DFT results

At the DFT-PBE level, Y₂HfGeO₇ in #8 (remark: doubtful: it includes the strain energy of another functional's geometry) shows a formation energy per atom of -3.1 eV per atom. According to rSCAN, a neutral C monovacancy in BaC₂N₂S₂ in #15 (simulation box of 28 atoms) has a net spin magnetization integrated over the cell of 2 Bohr magnetons and a maximum spin magnetic moment on a single atom of 0.740 Bohr magnetons. According to DFT-PBEsol, a neutral Al monovacancy (next to 3 As and 1 P) in Al₂PAs in #160 (simulation box of 28 atoms) (remark: doubtful: the moment doesn't fit the electron count, so bands are partly filled on this k-mesh) has a calculated maximum gap around the Fermi energy of 0.924 eV and a calculated E_LUMO − E_HOMO of 0.000 eV. According to DFT-PBE, InAl3N2AsP in Pm has a ρ of 3.980 g cm⁻³, an average nearest-neighbor distance ⟨dNN⟩ of 2.060 Å, a unit-cell edge length a of 6.009 Å, a lattice constant b of 3.601 Å, a c of 6.356 Å and a conventional-cell β of 90.27 deg. According to DFT-PBE, wurtzite magnesium oxide(10-10) in #186 (8.6 Å slab) (remark: doubtful: it includes the strain energy of another functional's geometry) has an E_surf of 1.4 J/m2. Measurements on MgO (phase not stated) find a surface energy of 1.2 J/m² (single crystal, effective cleavage initiation energy, approximate mean, precracked and tested at 77 K, double-cantilever beam cleavage). According to DFT (LDA), a sheet of SnGeCr2Te6 (remark: doubtful: the cell and its end members may not have kept one structure) has a mixing energy relative to isostructural GeCrTe₃ and SnCrTe₃ sheets of 3.871 meV per atom. At the rev-vdW-DF2 level, a nanosheet of tungsten disulfide (WS₂) in #194 (4-layer) shows an E_vac − E_VBM of 5.2 eV. In the lab, WS2 (R3m) shows an ionisation energy of 5.74 eV (film, 1 layer). At the DFT-r2SCAN level, S incorporated on the N sublattice (site 2 of 4) in Sc₅AlN₆ in #10 (1 in every 12 substituted) shows a unit-cell edge length a of 5.522 Å, a lattice constant b of 3.185 Å, a c of 7.810 Å, a ⟨dNN⟩ (dopant site, 6-fold coordination) of 2.404 Å and a change in average atomic volume of 4.379 %.